Calculated properties

In the lab, NbN (phase not stated) shows a work function of 3.92 eV. WC-type niobium mononitride (11-20) (space group P-6m2, no. 187) (8.8 Å film) was studied in r2SCAN+SOC, where its work function equals 4.13 eV.
Within PET-OMat-S (machine-learned potential), monoclinic WMo2Ta2HfC6 (space group Pm, no. 6) is found to have a highest zone-centre vibration of the computed cell of 677.7 cm⁻¹ and an energy of mixing from HfTa2Mo3C6 and HfTa2W3C6 in the Pm structure of -1.455 meV/atom.
orthorhombic WNbSi4 (010) (space group Cmmm, no. 65) (4.0 Å film) was studied in r2SCAN+rVV10 (remark: doubtful: it includes the strain energy of another functional's geometry), where its surface energy equals 2.51 J/m².
A neutral magnesium-on-aluminum antisite (Mg_Al) (4-fold site) in orthorhombic magnesium aluminum oxide (MgAl2O4) (space group Imma, no. 74) (28-atom cell, from the pure elements) was studied in SevenNet-0 (machine-learned potential), where its formation energy equals 2.83 eV.
tetragonal NiFeYSi2 (space group I-4m2, no. 119) was studied in RPBE, where its density of states within about 0.2 eV of the Fermi level equals 0.600 states/eV per atom.
Within DFT-PBE, the (010) surface of AgCuAl2 (space group Cm) (4.4 Å film) is found to have a surface energy of 0.94 J/m².
Within DFT-PBE, rhombohedral GaInNAs (space group R3m, no. 160) is found to have a volume of 19.7 Å³ per atom.
A sheet of VNbS2Se2 was studied in DFT-PBE (remark: doubtful), where its magnetic moment equals 0.23 μB per atom.
Within rev-vdW-DF2, a sheet of beta-gallium(II) selenide (space group P6_3/mmc, no. 194) (3 layers) is found to have a cleavage energy of 0.25 J/m².
Within PET-OMat-S (machine-learned potential), orthorhombic ordered Zr0.5Ti0.5Si (010) (space group Pmn2_1, no. 31) (6.8 Å film) is found to have a surface energy of 2.21 J/m².
trigonal ordered In0.5Ga0.5Sb (11-20) (space group P3m1, no. 156) (4.5 Å film) was studied in DFT-PBEsol, where its mean distance to the nearest neighbour equals 2.647 Å, its distance between the film's outermost nuclei equals 3.026 Å and its shortest distance between two atoms equals 2.602 Å.
When GaTe (P63/mmc) is measured, the smallest direct gap is 1.45 eV (film, optical transmission). A sheet of epsilon-gallium(II) telluride (space group P-6m2, no. 187) (1 layer) was studied in DFT-HSE06, where its calculated smallest direct gap equals 2.620 eV.